Task: estimate the BEEF-vdW result for the (11-20) facet of CoPt in #160 (thickness t = 6.7 Å).
Answer: electronic DOS in a window of about ±0.2 eV centered on the Fermi energy 1.186 states/eV per atom, degree of spin polarisation around EF -47.66 % and maximum spin magnetic moment on a single atom 2.048 μ_B

Q: What does r²SCAN give for the (001) facet of WPd12 in #204 (thickness t = 7.3 Å)?
A: The electronic DOS in a window of about ±0.2 eV centered on the Fermi energy is 0.991 states/eV per atom.

Q: What does HSE give for the point defect I(S) in gallium(II) sulfide (GaS) in #166 (on 1 of 14 sublattice sites)?
A: The theoretical largest gap near EF is 2.334 eV and the theoretical energy separation between the highest filled and lowest empty states is 0.000 eV.
Experiment gives GaS (3-layer polytype, R-3m) a band gap of 2.55 eV (film, room-temperature photoluminescence).

Task: estimate the r²SCAN result for a (0001) slab of Ni2Sn3 (thickness ~11 Å, Au replacing the outermost Ni atoms).
Answer: electronic DOS in a window of about ±0.2 eV centered on the Fermi energy 0.567 states/eV per atom

Task: estimate the GGA-PBEsol result for the (100) facet of HgC4N2H4Br2 in #12 (thickness t = 6.0 Å).
Answer: surface formation energy 0.05 J m-2

Q: What does r²SCAN give for the neutral point defect V(Al) in AlSnS2 in #166 (28 atoms per supercell)?
A: The average outward displacement of the defect's nearest neighbors is 0.034 Å and the largest atomic shift in the host crystal is 1.811 Å.

Task: estimate the AM05 result for the (11-20) facet of In2Ga2STe3 in #160 (thickness t = 6.2 Å) (remark: doubtful: it includes the strain energy of another functional's geometry).
Answer: surface formation energy 0.28 J m-2

Task: estimate the GGA-PBEsol result for the (11-20) facet of VTa2NbC4 in #160 (thickness t = 4.6 Å).
Answer: surface formation energy 3.61 J m-2

Q: What does r²SCAN give for MnGaSi in #139?
A: The theoretical bandgap energy is 0.00 eV.

Q: What does GGA-PBEsol give for La3Rh4Ga2 in C2/m?
A: The electronic DOS in a window of about ±0.2 eV centered on the Fermi energy is 0.622 states/eV per atom.

Q: What does SevenNet-0 (machine-learned potential) give for Co4P4TeSe3 in #7?
A: The aggregate shear-wave velocity VS is 2.437 km/s and the ΘD (elastic) is 328.5 K.

Q: What does optB88-vdW give for a neutral Rh vacancy (9-fold site) in Y3Rh4In7 in P-1 (28-atom cell, from the pure elements) (remark: doubtful: it includes the strain energy of another functional's geometry)?
A: The ΔEf is 0.62 eV.

Q: What does SevenNet-0 (machine-learned potential) give for the point defect Mg(Hf) (4-fold site) in Hf3Ge2 in #127 (on 1 of 18 sublattice sites)?
A: The substitutional energy is 0.81 eV.

Task: estimate the HSE result for Nb2Mn3Ge in #166 (remark: doubtful: the cell isn't fully relaxed).
Answer: electronic DOS in a window of about ±0.4 eV centered on the Fermi energy 0.606 states/eV per atom, degree of spin polarisation around EF 5.93 %, G_Hill 83.43 GPa, Hill Young's modulus EH 207.8 GPa, second-order elastic constant C11 242.8 GPa and second-order elastic constant C12 74.77 GPa

Task: estimate the LDA result for the point defect In(W) in WMo3Se7Te in #156 (on 1 of 4 sublattice sites) (remark: doubtful).
Answer: total magnetization of the cell 0.076 μ_B and maximum spin magnetic moment on a single atom 0.013 μ_B

Task: estimate the r²SCAN result for a (110) slab of Ir4Co5 (thickness ≈ 11 Å, indexed as {100} in the underlying cubic cell, Rh substituted for the outermost Co).
Answer: theoretical bandgap energy 0.00 eV

Task: estimate the GGA-PBEsol result for the point defect La(Ce) in CeNi2 in #227 (on 1 of 8 sublattice sites).
Answer: electronic DOS in a window of about ±0.4 eV centered on the Fermi energy 2.004 states/eV per atom

Task: estimate the GGA-PBEsol result for Rb4NaAgLi2Te4 in I-42m.
Answer: mean atomic volume 32.8 Å³ per atom

Task: estimate the GGA-PBEsol result for the point defect Mn(Co) in LaCoPdSb2 in #67 (on 1 of 6 sublattice sites).
Answer: electronic DOS in a window of about ±0.4 eV centered on the Fermi energy 0.566 states/eV per atom, degree of spin polarisation around EF -10.10 %, total magnetization of the cell 2.2 μ_B and maximum spin magnetic moment on a single atom 2.396 μ_B

Q: What does r²SCAN give for Zr2Ta3C5 in I4/mmm?
A: The cell parameter a is 3.227 Å, the unit cell dimension c is 22.77 Å, the ρ is 11.00 g/cm^3, the average nearest-neighbour interatomic distance is 2.231 Å and the shortest interatomic contact is 2.204 Å.

Task: estimate the TM result for the (10-11) facet of cobalt (Co) in #191 (thickness t = 9.8 Å) (remark: doubtful: it includes the strain energy of another functional's geometry).
Answer: surface formation energy 2.75 J m-2
When Co (Fm-3m) is measured, the mean surface energy is 1.95 J/m² (solid at melting point).

Q: What does GGA-PBEsol give for Cd5ZnS4Se2 in #25?
A: The theoretical largest gap near EF is 0.830 eV and the theoretical energy separation between the highest filled and lowest empty states is 0.830 eV.

Q: What does OFR2 give for ordered In0.875Al0.125 in #225 (remark: doubtful)?
A: The electronic DOS in a window of about ±0.4 eV centered on the Fermi energy is 0.578 states/eV per atom.

Q: What does PET-OMat-S (machine-learned potential) give for ordered LaP0.5As0.5 in #166 (remark: without LO-TO splitting)?
A: The highest optical phonon frequency at Γ is 225 cm-1.